Computed values

Ag2ZnSiSe4 (I-4, no. 82) by DFT (PBE) => atomic volume 25 Å^3/atom
ilmenite potassium metaantimonate by SevenNet-l3i5+D3(BJ) (machine-learned potential) => atomic volume 16 Å^3/atom; vs experiment: volume = 15.11 Å³/atom (diffraction)
ordered In0.5Ga0.5Se (R3m, no. 160) by PBE+D3(BJ) => atomic volume 27 Å^3/atom
Zr2CN (P4/mmm) by DFT (PBEsol) => atomic volume 12 Å^3/atom
ZrPtSi2 (Pmn21, no. 31) by DFT (PBE) => atomic volume 16 Å^3/atom
In3GaAs2Sb2 (Pmm2) by DFT (PBEsol) => atomic volume 30 Å^3/atom
Fe3Co (Cmmm, no. 65) by DFT (PBEsol) => atomic volume 11 Å^3/atom
Li3Cd3Ag6Sn4 (Cm) by PET-MAD-S 1.6 (machine-learned potential) => atomic volume 19 Å^3/atom